compound; space group; case; theory; remark; result; lab value
YVOSe2; C2/m, #12; opposite spins on successive (001) layers; DFT (PBEsol); -; volume 17.2 Å³/atom; -
Hf2Pt2S3Se5; P3m1; -; PET-MAD-S 1.6+D3(BJ) (machine-learned potential); -; "shear modulus (Hill average) 26.72 GPa; Young's modulus (Hill average) 65.54 GPa; elastic constant C11 128.8 GPa; elastic constant C12 31.37 GPa; elastic constant C13 14.70 GPa; elastic constant C33 40.54 GPa"; -
C28H12F4N4O2S2; P-1, #2; at a pressure of 3 GPa; r²SCAN+D3(BJ); -; volume 9.6 Å³/atom; C28H12F4N4O2S2 (P-1) at ambient pressure: volume 11.58 Å³/atom (298 K, diffraction)
D019 WCo3; -; +1.2% isotropic strain within the (0001) plane; PET-OMat-S (machine-learned potential); -; volume 11.7 Å³/atom; unstrained WCo3 (P63/mmc): volume 11.69 Å³/atom (diffraction)
Ca4Rh2Au2CN; I4/mmm, #139; lattice parameters set to Sr4Rh2Au2CN values; WC; -; computed band gap 0.00 eV; -
Be2Pb5S5Se2; Cm, #8; -; r2SCAN meta-GGA; -; mean distance from the Be site to its 6 nearest neighbours 2.569 Å; -
ordered In0.5Ga0.5P0.5Sb0.5; P222_1, #17; +1% isotropic strain within the (001) plane; DFT (PBEsol); -; "energy relative to the unstrained cell 1.347 meV/atom; mean in-plane stress, positive in tension 0.833 GPa"; -
Cd2SeTe; P3m1; +3% biaxial strain in the (11-20) plane, other dimensions held; r2SCAN meta-GGA; -; "energy relative to the unstrained cell 15.85 meV/atom; mean in-plane stress, positive in tension 2.693 GPa"; -
yttrium rhodium aluminum germanide YRh2AlGe; P4/nmm, #129; -; HSE06 hybrid DFT; -; computed band gap 0.00 eV; -
C7H8O2Se; P-1, #2; -; HSE06+D3; -; computed band gap 3.45 eV; -
ordered HfS0.5Te1.5; C2/m, #12; -; r²SCAN+D3(BJ); -; density of states within about 0.4 eV of the Fermi level 0.176 states/eV per atom; -
scandium aluminum oxide Sc3AlO; Pm-3m, #221; -; r2SCAN meta-GGA; -; "lattice constant a 4.381 Å; density 3.513 g/cm³; mean distance to the nearest neighbour 2.372 Å; shortest distance from O to its first shell of neighbours 2.190 Å; longest distance from O to its first shell of neighbours 2.190 Å"; -
Na3AlF6 (sodium aluminum fluoride); I4/mmm, #139; at a pressure of 15 GPa; DD-PBE0; -; computed band gap 12.19 eV; -
ordered WVS0.5Se3.5; P3m1, #156; -; DFT-LDA; -; "density of states within about 0.4 eV of the Fermi level 0.398 states/eV per atom; spin polarisation near the Fermi level -6.52 %; largest spin moment on one atom 0.561 μB"; -
C4H8N12O6; P21/c; -; MACE-MPA-0+D3(BJ) (machine-learned potential); doubtful: it relaxed to a cell whose proportions differ from the given one's by over 8%; volume 10.6 Å³/atom; volume 10.07 Å³/atom (293 K, diffraction)
magnesium sodium tin sulfide MgNa2SnS4; I-4, #82; lattice parameters set to MgNa2SnSe4 values; DSH; -; computed smallest direct gap 4.264 eV; -
BaHfSb2O8; C2/m, #12; -; r2SCAN meta-GGA; -; energy of formation -2.32 eV/atom; -
SbSO; I4/mmm, #139; -; HSE06 hybrid DFT; doubtful; computed band gap 0.37 eV; -
Na4SrCSe; P-6m2, #187; -; MACE-MPA-0 (machine-learned potential); doubtful: it relaxed to a cell whose proportions differ from the given one's by over 8%; "shear modulus (Hill average) 2.70 GPa; Young's modulus (Hill average) 7.85 GPa; elastic constant C11 40.67 GPa; elastic constant C12 38.56 GPa; elastic constant C13 19.41 GPa; elastic constant C33 29.12 GPa"; -
C18H12P4; P-1, #2; -; r²SCAN0; -; computed smallest direct gap 2.175 eV; -
W3MoS7Te; P3m1; -; HSEsol; -; computed smallest direct gap 1.321 eV; -
intermetallic AuSnBi; Cm, #8; lattice parameters set to InSnBi values; r2SCAN meta-GGA; doubtful: a control may not isolate what it is meant to, or may not be quite as described; "density of states within about 0.2 eV of the Fermi level 0.455 states/eV per atom; mean Fermi velocity 8.921 10⁵ m/s"; -
C3H5AuFN; P21/m; -; SevenNet-l3i5+D3(BJ) (machine-learned potential); without LO-TO splitting; top optical phonon 3064 cm-1; -
intermetallic TaNb10; C2/m, #12; at a pressure of 10 GPa; AM05; -; density of states within about 0.4 eV of the Fermi level 1.337 states/eV per atom; -
Pb2FeNbO6; Fm-3m; +1.6% uniaxial strain along [110]; HSE06 hybrid DFT; not the ground state; "density 8.563 g/cm³; mean distance to the nearest neighbour 2.145 Å; shortest distance from Fe to its first shell of neighbours 1.999 Å; longest distance from Fe to its first shell of neighbours 2.032 Å; mean transverse strain -0.445 %"; unstrained PbNb0.5Fe0.5O3 (alloy, rhombohedral perovskite, R3m): density 8.47 g/cm³ (ceramic, 298 K, X-ray density, X-ray diffraction)
intermetallic Mn2Ni3Au3; Pmmm, #47; -; SOGGA11; -; net moment 1.16 μB/atom; -
Ta2PdS6; C2/m; -; rVV10; -; density of states within about 0.2 eV of the Fermi level 0.128 states/eV per atom; -
Pd3InSn2; P-6m2; -; SOGGA11; -; volume 21.0 Å³/atom; -
Ag2HfTeO6; Fm-3m, #225; -; r²SCANh; -; computed smallest direct gap 3.532 eV; -
In4Ga3P3As4; R3m, #160; -; vdW-DF-cx; -; computed band gap 0.00 eV; -
intermetallic Fe9Co2Pd; P4/mmm, #123; -; optPBE-vdW; -; net moment 2.21 μB/atom; -
intermetallic NbVPd6; P-6m2, #187; -; HSE06 hybrid DFT; doubtful: it includes the strain energy of another functional's geometry; energy of formation -0.50 eV/atom; -